According to r2SCAN0, iron orthotitanate (space group Imma) has a theoretical smallest direct gap of 2.38 eV. Experiment gives Fe2TiO4 (Fd-3m) a band gap of 2.12 eV.

According to rVV10, zircon-type lutetium phosphate has a V/N of 12 Å3/atom. When LuPO4 (I41/amd) is measured, the volume is 11.44 Å³/atom (298 K, diffraction).

At the DFT (PBEsol) level, layered LiCoO2 (space group R-3m) (remark: without LO-TO splitting) shows a highest-frequency Γ mode without LO–TO splitting of 585 cm^-1. Measurements on it find a highest zone-centre phonon of 595 cm⁻¹ (rhombohedral layered, Raman spectroscopy).

At the QSGW with the vertex level, wulfenite (lead molybdate) (structure relaxed at the r²SCAN level) shows a theoretical smallest direct gap of 4.88 eV.